DFT results

HSE06@PBE run on Al4GeO8 (C2/m) finished: calculated band-gap energy = 5.8 eV
HSE06@PBE run on Lu2CdS4 (Fd-3m) finished: calculated band-gap energy = 2.2 eV [lab value: band gap = 2.5 eV (powder, 300 K, optical)]
HSE06@PBE run on GeHf₂O₆ (C222, #21), at 0.5 gigapascals finished: calculated band-gap energy = 6.1 eV
vdW-DF-C09 run on Ta₂O₅ (Pmm2, #25), +1% strain along the [001] axis, no transverse cell relaxation finished: calculated band-gap energy = 1.9 eV [lab value: unstrained Ta2O5 (phase not stated): band gap = 4.2 eV (300 K)]
optB88-vdW run on ZrHfN₂ (P-6m2, #187) finished: calculated band-gap energy = 0.0 eV
WC run on rutile TiO₂ (P4₂/mnm, #136) finished: calculated band-gap energy = 1.8 eV [lab value: band gap = 3.0 eV (rutile, bulk)]
GLLB-SC run on As2S3, sheet finished: calculated band-gap energy = 3.5 eV
r²SCAN run on Ti₂ZrHfO₈ (Cm, #8), uniaxial [010] strain of -1% finished: calculated band-gap energy = 3.8 eV
HSE run on AlN (F-43m), +1.6% biaxial strain in the (001) plane, other dimensions held finished: calculated band-gap energy = 4.4 eV [lab value: unstrained AlN (zinc blende, F-43m): band gap = 5.34 eV (indirect)]
GGA-PBE run on SnGe₃O₈ (Immm, #71), uniaxial [010] strain of +1.6% finished: calculated band-gap energy = 1.2 eV
SCAN run on GeBi2SeTe3, sheet finished: calculated band-gap energy = 0.8 eV
PBE+D4 run on Zn₄CdMg₃O₈ (Pm, #6) finished: calculated band-gap energy = 0.9 eV
HSE06@PBE run on TlBr (F-43m, #216) finished: calculated band-gap energy = 3.7 eV [lab value: TlBr (Pm-3m): band gap = 2.8 eV]
r²SCAN run on ZrSeTe, 2D form, at the lattice parameters of MoSeTe finished: calculated band-gap energy = 0.0 eV
HSE06@PBE run on GeSiO₄ (P2₁, #4), uniaxial [100] strain of +3% finished: calculated band-gap energy = 6.1 eV
r²SCAN run on NiCoW₂ (Fm-3m, #225), at 6 gigapascals finished: calculated band-gap energy = 0.0 eV
TPSS run on cubic perovskite TiSrO₃ finished: calculated band-gap energy = 2.1 eV [lab value: band gap = 3.2 eV (cubic perovskite)]
HSE06@PBE run on ZnRb₄PAs (R3m, #160), at the lattice parameters of K₄ZnPAs finished: calculated band-gap energy = 1.6 eV
HSE06@PBE run on ZrHfSn₂O₆ (P4/mmm, #123) finished: calculated band-gap energy = 2.7 eV
LDA run on Al₄CuAg (P4/mmm, #123) finished: calculated band-gap energy = 0.0 eV
optB88-vdW run on Y₂O₃ (C2/m, #12), at 2 gigapascals finished: calculated band-gap energy = 4.3 eV [lab value: Y2O3 (Ia-3) at ambient pressure: band gap = 5.6 eV (approximate value)]
GGA-PBEsol run on Sn₄Ag₃ (I4/mmm, #139) finished: calculated band-gap energy = 0.0 eV
WC run on BAs (P6₃/mmc, #194), at 3 gigapascals finished: calculated band-gap energy = 0.0 eV [lab value: BAs (zincblende, F-43m) at ambient pressure: band gap = 1.82 eV]
r²SCAN run on Ga₂CaH₂ (P-3m1, #164), at the lattice parameters of BaGa₂H₂ finished: calculated band-gap energy = 0.0 eV